Computed values

Measurements on HfN (Fm-3m) find a bulk modulus of 306 GPa (rock salt). BLYP predicts that rock-salt HfN has a bulk modulus B0 of 249 GPa.
PBE predicts that ordered Hf0.5Zr0.5O2 (P-4m2) has a calculated bandgap of 4.4 eV.
PBE+U predicts that Eu5Nb4O15 (P-3m1) has an enthalpy of formation of -3.3 eV per atom.
rev-vdW-DF2 predicts that MnNbBr6 (P-31m) (remark: doubtful) has a DOS within ~0.2 eV of EF of 0.304 states/eV per atom and a spin polarisation in the vicinity of the Fermi level of -90.30 %.
r2SCAN gives stishovite (SiO2) (+2.4% uniaxial strain along [110]) an E_strain of 7.695 meV per atom and an applied uniaxial stress (σ > 0 for tension) of 12.70 GPa.
PBEsol predicts that PdPt3S3Te (Pm) has a lattice constant a of 6.282 Å, a unit-cell parameter b of 3.589 Å, a length of lattice vector c of 7.143 Å, a calculated density of 9.439 g/cm3, an average distance from each atom to its closest neighbor of 2.347 Å and a conventional-cell β of 90.50 degrees.
PBE0@PBE gives a sheet of InGaS2 (on the lattice of InGaSe2) a calculated bandgap of 2.5 eV.
PBE+U gives Eu5Au2In4 (Pbam) a maximum local spin moment of 6.760 μB.
PBE+D3 predicts that ordered Na0.75Rb0.25F (Pm-3m) has an atomic volume of 16 A^3/atom.
MACE-MPA-0 (machine-learned potential) gives NaNbO2 (P3m1) (remark: doubtful: it relaxed to a cell whose proportions differ from the given one's by over 8%) an enthalpy of formation of -1.8 eV per atom.
In the lab, (In0.25Ga0.75)2O3 (alloy) shows a band gap of 4.55 eV (PLD film). HSE06@PBE gives InGa3O6 (R3) (-2.25% uniaxial strain along [0001], other dimensions held) a calculated bandgap of 4.0 eV.
TPSS gives In5AlSb6 (Immm) (remark: doubtful: it includes the strain energy of another functional's geometry) an enthalpy of formation of 0.1 eV per atom.
r2SCAN predicts that LaMnSbO (P4/nmm) (on the lattice of LaZnSbO) has a magnetic moment per atom of 1.1 μ_B/atom.
HSE06@PBE gives LaTaN2F2 (Cmc21) (+2.25% shear strain between [001] and [010]) a calculated bandgap of 3.8 eV.
PBEsol predicts that Cd4Zn2S3Se3 (P3m1) (+4.5% shear strain between [11-20] and [0001]) has an electron effective mass of 0.09 mₑ.
r2SCAN predicts that La2LuAlO6 (P-6m2) has an atomic volume of 15 A^3/atom.
As measured, ZnS (F-43m) has a band gap of 3.68 eV (cubic, 298 K). HSE06@PBE gives zinc-blende ZnS a calculated bandgap of 3.3 eV.
Experiment gives Ag (Fm-3m) a volume of 17.06 Å³/atom (diffraction). GFN1-xTB (tight binding) gives Ag (Fm-3m) an atomic volume of 19 A^3/atom.
LDA gives WMn (Cmmm) (+1.12% shear strain between [100] and [001]) a calculated bandgap of 0.0 eV.
PBE0@PBE gives Sr2ZrSnO6 (Amm2) a calculated min. direct gap of 5.117 eV.
When BaTiO3 (phase not stated) is measured, the size of the birefringence is 0.056 (single crystal, at 546 nm, flux-grown, ferroelectric phase). When unstrained BaTiO3 (P4mm) is measured, the electronic permittivity is 5.8 (square of refractive index) and the refractive index is 2.4 (average). PBE gives rhombohedral BaTiO3 (R3m) (-1% biaxial strain in the (0001) plane) a softest optical mode frequency at q = 0 (negative if unstable) of 159.8 cm-1, a mean high-frequency relative permittivity of 5.617, a polarization-averaged long-wavelength refractive index of 2.370 and a ne − no of -0.126.
optB88-vdW gives TaWS4 (P-6m2) (+0.8% uniaxial strain along [11-20]) an atomic volume of 19 A^3/atom.
MACE-MPA-0 (machine-learned potential) gives Ge2BiSb3S8 (C222) a softest optical mode frequency at q = 0 (negative if unstable) of -173.9 cm-1.
PBEsol gives hexagonal TiB2 a DOS within ~0.2 eV of EF of 0.129 states/eV per atom, a free-carrier plasma energy averaged over all directions of 3.627 eV, a ħω_p,ab of 3.731 eV, a c-axis unscreened plasma energy of 3.410 eV, a direction-averaged ρλ of 22.65 10⁻¹⁶ Ω m² and a basal-plane ρλ of 20.75 10⁻¹⁶ Ω m².
r2SCAN predicts that Cs4BaNi3F12 (R-3m) has a magnetic moment per atom of 0.3 μ_B/atom.
PET-OMat-S (machine-learned potential) gives Ni (I4/mmm) an E − E_fcc of 76.47 meV per atom.
MS2 predicts that FePtNi3 (I4mm) has a calculated bandgap of 0.0 eV.
PET-OMat-S (machine-learned potential) gives InGaAlAs3 (Imm2) an atomic volume of 26 A^3/atom.
PBE predicts that rock-salt ScBi (+0.5% uniaxial strain along [111]) has an atomic volume of 28 A^3/atom.
PBE+U gives NiAs-type MnSe (+3% biaxial strain in the (0001) plane) (remark: without LO-TO splitting) a highest Γ-point phonon frequency of 215 cm-1.
PBE predicts that CuBiSe2 (R3m) has an atomic volume of 28 A^3/atom.
Experiment gives unstrained SiC (3C, F-43m) a hole mass of 0.45 m_e. vdW-DF-cx predicts that 3C-SiC (F-43m) (+3% uniaxial strain along [110]) has an orientationally averaged effective hole mass (harmonic average) of 0.502 mₑ, an E_strain of 12.72 meV per atom and an applied uniaxial stress (σ > 0 for tension) of 12.59 GPa.